Crystal & Space group & System & Theory & Theoretical band gap [eV] & observed \\
\hline
GeSi$_{3}$ & #156 & +2% biaxial strain in the (10-10) plane & GFN1-xTB (tight binding) & 0.2 & - \\
LaBi$_{2}$ & #65 & - & PBE+D3(BJ) & 0.0 & - \\
Sr$_{2}$ZrSnO$_{6}$ & #123 & - & PW91 & 1.9 & - \\
stishovite (silicon(IV) oxide) & #136 & - & DFT (PBE) & 5.4 & optical gap = 8.75 eV (single crystal, 290 K, optical absorption threshold) \\
AuTlGe & #186 & - & DFT (PBE) & 0.0 & - \\
CaZn$_{2}$As$_{2}$ & #164 & on the lattice of CaZn2P2 & DFT (PBEsol) & 0.5 & - \\
Sc2GaAlO6 & R3 & - & DFT (PBE) & 4.5 & - \\
MgCdSe2 & Pmn21 & - & rSCAN & 1.9 & - \\
Mg4SSeTe2 & P-42m & - & DFT (PBEsol) & 1.7 & - \\
ZnF2 & P3121 & - & GW (G0W0@PBE) & 7.5 & ZnF2 (P42/mnm): band gap = 7.0 eV \\
LiAgCl$_{2}$ & #166 & - & HSE06@PBE & 4.1 & - \\
Ga2AlAs3 & P3m1 & -0.8% biaxial strain in the (10-10) plane & GW (G0W0@PBE) & 1.3 & - \\